According to LDA, a sheet of rhombohedral GeSe (space group R3m) (2 layers) (remark: doubtful) has a CBM depth below vacuum of 4.56 eV. In experiments on GeSe (Pnma), the electron affinity is 4.27 eV (ionisation energy less the band gap).

At the GGA-PBE level, a (0001) slab of β-trigermanium tetranitride (space group P6₃/m, #176) (thickness t = 7.7 Å) (remark: doubtful: it includes the strain energy of another functional's geometry) shows an E_surf of 1.98 J/m^2.

According to GGA-PBEsol, the (11-20) surface of PdInSn2 (space group P-3m1) (6.7 Å film) has an E_surf of 0.76 J/m^2.

At the r²SCAN level, a (001) slab of HfVO₄ (space group P2₁, #4) (thickness t = 14.9 Å) (remark: doubtful: it includes the strain energy of another functional's geometry) shows an E_surf of 2.66 J/m^2.